compound & space group & system & theory & volume [Å³/atom] & expt. \\
\hline
γ-FeSi$_2$ & - & ε$_{biax}$ = -1% in the (111) plane & r2SCAN+rVV10 & 12.6 & unstrained FeSi2 (P4/mmm): volume 12.88 Å³/atom (diffraction) \\
Sc2AlO & P63/mmc & - & LDA & 14.9 & - \\